DFT results

r²SCAN run on C₂HfTi in #166 finished: volume = 11 Å³/atom
r²SCAN+U run on Sr12CoMo11O48 in C2 finished: volume = 15 Å³/atom
r²SCAN run on CaMoO₃ in #62, without spin polarization finished: volume = 12 Å³/atom; vs experiment: CaMoO3 (Pnma): volume 11.84 Å³/atom (diffraction)
r²SCAN run on Li2Hf3N4 in Immm finished: volume = 12 Å³/atom
r²SCAN run on Be₃Co₈NaSi₅Sr₂ in #123 finished: volume = 15 Å³/atom
HSE06 run on CsO₁₂P₃Ti₂ in #167 finished: volume = 13 Å³/atom
r²SCAN run on MoBe2 in Fd-3m finished: volume = 10 Å³/atom
r²SCAN run on KN₄SrTaTi in #129 finished: volume = 16 Å³/atom
HSE06 run on Ca7Cu8NiO16 in Fmm2 finished: volume = 12 Å³/atom
r²SCAN run on Be₄N₄Th in #97 finished: volume = 11 Å³/atom
r²SCAN run on Ti3C2Bi2 in R-3m finished: volume = 17 Å³/atom
r²SCAN run on NiRu₃Sb₈ in #10 finished: volume = 21 Å³/atom
r²SCAN+rVV10 run on Al₅AsP₄ in #36 finished: volume = 21 Å³/atom
r²SCAN+U run on Cu₂₄O₃₂PbSr₇ in #47 finished: volume = 13 Å³/atom
r²SCAN+rVV10 run on potassium bismuthate (KBiO₃) in #167, without spin polarization finished: volume = 17 Å³/atom
r²SCAN run on Li₂Ni₃₁O₃₂ in #166 finished: volume = 9 Å³/atom